Mg$_{3}$Hg$_{2}$ZnTe$_{6}$ (P3m1); HSE06 hybrid DFT; calculated band-gap energy: 1.22 eV
low quartz (silicon(IV) oxide); GW (G₀W₀@PBEsol); calculated band-gap energy: 8.71 eV [measured: band gap 9.0 eV (quartz, approximate)]
defect chalcopyrite zinc gallium sulfide (I-4), [100] axis strained uniaxially by +1%; WC; calculated band-gap energy: 2.24 eV
SrAsFeReO$_{6}$ (R3); GGA-PBE (remark: doubtful: the gap is so narrow that the bands may be crossed or inverted); calculated band-gap energy: 0.12 eV
SnPbHf$_{2}$O$_{6}$ (Amm2); GLLB-SC; calculated band-gap energy: 4.16 eV
orthorhombic PdSn; LDA+SOC; calculated band-gap energy: 0.00 eV [measured: band gap 0 eV (B31, a metal, no gap)]
ferroelectric LiNbO3 (R3c); HSE06 hybrid DFT; calculated band-gap energy: 4.87 eV [measured: optical gap 3.8 eV (single crystal, approximate, absorption edge at 330 nm)]
Sc2GeSiO7 (C2/m), C2/m order with 100% unlike pairs; GGA-PBEsol; calculated band-gap energy: 4.45 eV
FeCoPtNi (Pmmm), [001] axis strained uniaxially by +0.8%; GGA-PBEsol; calculated band-gap energy: 0.00 eV
CdSnSi$_{2}$O$_{7}$ (C2), (001) in-plane biaxial strain of -1.5%; PBE0@PBE; calculated band-gap energy: 5.18 eV
wurtzite cadmium(II) telluride; HSE06@PBE; calculated band-gap energy: 1.29 eV [measured: CdTe (P63mc): band gap 1.47 eV (film, UV-Vis absorption)]
GeZrO$_{4}$ (R-3m); HSE06@PBE; calculated band-gap energy: 2.93 eV